Calculated properties

Experimentally, unstrained BaTe (Fm-3m) has a volume of 42.62 Å³/atom (diffraction). With rev-vdW-DF2, we obtain for NaCl-type BaTe (+1.5% equibiaxial strain in (110)) a volume of 44.4 Å³/atom.